| Compound | Symmetry | System | experiment | Method | Result |
|---|---|---|---|---|---|
| Pt3Cu2 | R-3m, no. 166 | at 20 GPa | - | HSE06 | density of states within about 0.2 eV of the Fermi energy 0.464 states/eV per atom |
| fct FePt | - | at 2 GPa | FePt (P4/mmm): ordered moment = 2.8 μB (for Fe, by neutron diffraction, on a bulk sample) | PBEsol+SOC | density of states within about 0.2 eV of the Fermi energy 0.659 states/eV per atom; largest on-site spin moment 2.796 μ_B; maximum absolute local orbital moment 0.061 μ_B |
| TiMnTe8 | P422, no. 89 | - | - | PBEsol | density of states within about 0.2 eV of the Fermi energy 0.488 states/eV per atom; largest on-site spin moment 2.651 μ_B |
| γ-MoC | P-6m2, no. 187 | - | - | mBEEF | density of states within about 0.2 eV of the Fermi energy 0.198 states/eV per atom; ⟨v_F⟩ 5.892 10⁵ m/s |
| VPdS2 | P-6m2, no. 187 | - | - | PBEsol+SOC | density of states within about 0.2 eV of the Fermi energy 0.628 states/eV per atom |
| Ir3B2 | Imma, no. 74 | -1.5% uniaxial strain along [001], other dimensions held | - | r²SCAN | density of states within about 0.2 eV of the Fermi energy 0.333 states/eV per atom; elastic strain energy 5.005 meV atom⁻¹; applied uniaxial stress (σ > 0 for tension) -9.035 GPa |
| CsNaCd2Sb2 | P-3m1, no. 164 | - | - | PBEsol | density of states within about 0.2 eV of the Fermi energy 0.071 states/eV per atom; Hill shear modulus 15.82 GPa; VRH Young's modulus 39.63 GPa; C11 68.51 GPa; C12 22.21 GPa; C13 13.30 GPa |
| Cd4GeTe5 | R-3m, no. 166 | - | - | r²SCAN | density of states within about 0.2 eV of the Fermi energy 0.215 states/eV per atom |
| Mn4GaSn3 | R3, no. 146 | - | - | PBEsol | density of states within about 0.2 eV of the Fermi energy 0.603 states/eV per atom; spin polarization near the Fermi level -57.85 %; largest on-site spin moment 2.444 μ_B |
| Mo4W5 | C2/m, no. 12 | - | - | PBEsol | density of states within about 0.2 eV of the Fermi energy 0.536 states/eV per atom |
| PdIrSi2 | P4mm, no. 99 | - | - | PBEsol | density of states within about 0.2 eV of the Fermi energy 0.366 states/eV per atom; ⟨v_F⟩ 5.258 10⁵ m/s; C11 210.8 GPa; C12 240.1 GPa; C13 161.8 GPa; C33 371.5 GPa |
| SrLa3Mg4 | P4/mmm | - | - | HSE06 | density of states within about 0.2 eV of the Fermi energy 0.924 states/eV per atom |